Computed values

At the DFT-r2SCAN level, PbCdSe2 in P63mc (-3% axial strain in the [11-20] direction) shows a hole mass (harmonic mean over directions) of 0.348 m_e, an energy relative to the unstrained cell of 3.012 meV/atom and a uniaxial stress, positive in tension of -1.029 GPa. At the DFT-PBEsol level, Ni4Sn in R-3m shows a density of 9.030 g/cm³, a mean distance to the nearest neighbour of 2.469 Å, a lattice constant a of 2.796 Å, a lattice constant c of 28.81 Å and a mean distance from the Ni site to its first shell of neighbours of 2.586 Å. According to DFT-r2SCAN, GePbC in Ima2 (at 9 GPa) has a density of 9.064 g/cm³, a mean distance to the nearest neighbour of 2.063 Å and a mean distance from the Pb site to its first shell of neighbours of 2.709 Å. According to AM05, Pd2PtAuZn in Cmcm has a calculated band gap of 0.00 eV. At the DFT-r2SCAN level, Ga5Al2As5Sb2 in R3m shows a lattice constant a of 4.110 Å, a lattice constant c of 70.52 Å, a density of 4.929 g/cm³, a mean distance to the nearest neighbour of 2.481 Å, a shortest distance from Sb to its first shell of neighbours of 2.572 Å and a longest distance from Sb to its first shell of neighbours of 2.647 Å. At the DFT (LDA) level, a sheet of PbFI (+2% uniaxial strain in its plane, at right angles to a shortest lattice vector, other dimensions held) shows a calculated smallest direct gap of 2.534 eV. At the PET-OMat-S (machine-learned potential) level, InGeBi in Cm (on the lattice of InGeSb) shows a shear modulus (Hill average) of 13.60 GPa, a Young's modulus (Hill average) of 37.61 GPa, a Poisson's ratio (Hill average) of 0.383, a longitudinal speed of sound in a polycrystal of 2.905 km/s, a transverse speed of sound in a polycrystal of 1.264 km/s and an elastic Debye temperature of 143.9 K. At the HISS level, HfZrSbP in P-6m2 shows a volume of 20.6 Å³ per atom. At the optB88-vdW level, Pb3HgS4 in P-43m shows a volume of 33.6 Å³ per atom. According to SOGGA, HfNi4Zn in F-43m has a formation energy of -0.44 eV per atom. At the DFT-r2SCAN level, Mo16AgAu in C2/m (+0.8% axial strain in the [100] direction) shows a calculated band gap of 0.00 eV. According to DFT-r2SCAN, α-Ga4GeO8 in C2/m (-1.5% axial strain in the [010] direction) has a longest distance from O to its first shell of neighbours of 2.101 Å and a mean transverse strain of 0.487 %. At the optB88-vdW level, Cu7Cd in Fm-3m (under an applied pressure of 10 GPa) shows a volume of 12.2 Å³ per atom. According to DSH, AgRa2ReO6 in Fm-3m has a calculated smallest direct gap of 3.396 eV. According to DFT-HSE06, B4NP2As in Pmm2 has a density of 3.830 g/cm³, a mean distance to the nearest neighbour of 1.870 Å, a lattice constant a of 3.097 Å, a lattice constant b of 3.105 Å, a lattice constant c of 8.753 Å and a mean distance from the B site to its first shell of neighbours of 1.881 Å. At the DFT-HSE06 level, Ba3CaAg4Se2Te2F4 in I4mm (+2.4% biaxial strain in the (001) plane, other dimensions held) shows a calculated band gap of 1.85 eV. At the PBEsol+D3(BJ) level, NaCdI3 in R-3 shows an electron effective mass of 0.26 electron masses. Experimentally, unstrained K2ReCl6 (Fm-3m) has an ordered moment of 2.6 μB (for Re, 4.2 K). According to DFT-r2SCAN, cubic potassium hexachlororhenate (+1.5% axial strain in the [001] direction) (remark: not the ground state) has a largest spin moment on one atom of 2.488 μB, an energy relative to the unstrained cell of 0.243 meV/atom and a uniaxial stress, positive in tension of 0.279 GPa. According to WC, Ti2Co3Zn in R-3m has a formation energy of -0.26 eV per atom. At the r2SCAN+rVV10 level, Nb2MoReSe8 in P3m1 (under biaxial strain of -3% in the (0001) plane) shows a strain normal to the (0001) plane of 1.008 %. At the DFT-PBEsol level, W7Ge in I4/mmm (on the lattice of V7Ge) shows a mean distance to the nearest neighbour of 2.564 Å and a mean distance from the W site to its first shell of neighbours of 2.689 Å. As measured, C19H15NO6S4 (P-1) at ambient pressure has a volume of 11.40 Å³/atom (300 K, diffraction). According to HSE06+D3(BJ), C19H15NO6S4 in P-1 (under an applied pressure of 0.5 GPa) (remark: doubtful: the cell isn't fully relaxed) has a volume of 10.6 Å³ per atom. According to DFT-r2SCAN, PbZn4S3Te2 in I4/mmm (constrained to the PbCd4S3Te2 lattice) (remark: doubtful: the result may have an error that comes from the set-up or the analysis) has a mean distance from the Zn site to its 6 nearest neighbours of 2.914 Å. According to DFT-PBEsol, BaAl2PbO6 in R-3 has a hole mass (harmonic mean over directions) of 1.614 m_e. According to DFT-HSE06, Mg2ZnAl2 in P2/m has a formation energy of 0.01 eV per atom. According to DFT-HSE06, Y5Mo2O12 in C2/m has a magnetic moment of 0.05 μB per atom. At the rVV10 level, ZrW4Se10 in P-3m1 (constrained to the ZrTi4Se10 lattice) shows a calculated band gap of 0.00 eV. According to LAK, B6P3NSb2 in P3m1 has a volume of 13.2 Å³ per atom. At the DFT (LDA) level, CdZrN2 in I41/amd shows an electron effective mass of 0.21 electron masses. At the DFT-r2SCAN level, TiMo2Si3Ge3 in C2 (+1.2% axial strain in the [010] direction) shows a lattice constant a of 4.776 Å, a lattice constant b of 8.336 Å, a lattice constant c of 6.551 Å, a density of 6.901 g/cm³, a mean distance to the nearest neighbour of 2.562 Å and a shortest distance from Si to its first shell of neighbours of 2.552 Å. At the DFT-r2SCAN level, CsNa2As in R-3m shows an electron effective mass of 0.14 electron masses. According to HSE06+D3(BJ), C26H8Cl2F14N2O4 in P-1 has a lowest optical phonon at the zone centre (negative if imaginary) of 30.36 cm⁻¹.